DFT results

Crystal, Space group, Case, Theory, Remark, V/N [Å³ per atom], measured
Sc2IrAg, Fm-3m, -, PBEsol, -, 17.5, -
Sb₂AsS₂, C2/m, 2 GPa, LDA, -, 22.0, Sb2AsS2 (C2/m) at ambient pressure: volume 24.04 Å³/atom (diffraction)
In₂AlNSb₂, I4̄m2, -, PBEsol, -, 25.3, -
LaRhAl4Si2, P4/mmm, -, r²SCAN, -, 18.1, -
W₄Cu, I4/mmm, -, rev-vdW-DF2, -, 15.1, -
Sc₂Ru₃In, Cmmm, -, r²SCAN, -, 16.3, -
AlBN2, Pm, +2.4% biaxial strain in the (100) plane, r2SCAN+rVV10, -, 9.7, -
AgZnGa₆, P4/mmm, -, HSE06, -, 17.9, -
MgCoGa, I4mm, -, HSE06, doubtful, 15.5, -
SrMg₂H₆, P4/mmm, -, PET-OMAD-S (machine-learned potential), -, 12.5, -
NaLi₂LaP₂, P3̄m1, -, HSE06, -, 19.0, -
Zn₃CdO₂S₂, C2, -, PET-OMAD-S+D3(BJ) (machine-learned potential), -, 15.8, -
TaAs, I4₁md, 12 GPa, LDA, -, 15.7, -
KAlO₂, P6₃/mmc, -, SevenNet-l3i5 (machine-learned potential), -, 11.5, "KAlO2 (Pbca): volume 14.35 Å³/atom (300 K, diffraction)"
rock salt CaO, -, -1.6% uniaxial strain parallel to [110], LDA, -, 12.9, "unstrained CaO (Fm-3m): volume 13.95 Å³/atom (298 K, diffraction)"
Tl3H2F, Immm, at 1.5 GPa, PBEsol, -, 17.4, -
Cu₂HfAs₂, P3̄m1, -, LDA, -, 16.1, -
TiAs, P63/mmc, at 2.5 GPa, HSE03, -, 16.7, -
Cu2GaAlSe2S2, P1, -, PET-OMat-S (machine-learned potential), -, 20.5, -
Rh₃Al₅, P4mm, -, r²SCAN, -, 14.6, -
LiTaIrGa, F4̄3m, -, vdW-DF-cx, -, 14.4, -
C₃FN, P2₁/m, -, HSE06+D3, doubtful: two programs disagree under rVV10, 16.3, -
LaPt₂Al₂, I4/mmm, -, MACE-MPA-0 (machine-learned potential), -, 19.8, -
Cs₂K₂AuCl₃, P4/mmm, -, MACE-MPA-0 (machine-learned potential), -, 40.0, -
GaB₃As₄, R3m, 10 GPa, PET-MAD-S 1.6 (machine-learned potential), -, 14.5, -
BaMgAl₃, F222, -, PBEsol, doubtful: it relaxed to a cell whose proportions differ from the given one's by over 8%, 24.4, -
SnZrCl6, R-3, -, PET-OMAD-S (machine-learned potential), -, 27.3, -
GaAl₂N₂P, P3m1, -0.75% uniaxial strain parallel to [112̄0], PBEsol, -, 13.6, -
ScAuAg, I4mm, -1% uniaxial strain parallel to [110], HSE06, -, 18.4, -
K₂YBiSe₂S₂, P2/m, -, r²SCAN, -, 28.3, -
VMo₅Al₂, P4̄m2, -, PBEsol, -, 14.6, -
RhNiP, P4/nmm, -, PET-OMat-S (machine-learned potential), -, 12.1, -